We ran rMS-RPBEl on rock-salt TaC (Fm-3m) and found that its volume per atom is 11.1 A^3/atom. Experimentally, it has a volume of 11.04 Å³/atom (diffraction).
We ran r2SCAN meta-GGA on PdCu3 (I4/mmm) and found that its volume per atom is 12.4 A^3/atom. In experiments on PdCu3 (P4/mmm), the volume is 12.50 Å³/atom (diffraction).
We ran r2SCAN meta-GGA on calcium magnesium tin oxide (CaMgSn₂O₆) (C2/m) (superlattice, 2/2 stacking) and found that its volume per atom is 11.5 A^3/atom.
We ran GGA-PBEsol on lanthanum zinc silicide (LaZnSi) (I4₁md) and found that its volume per atom is 21.7 A^3/atom.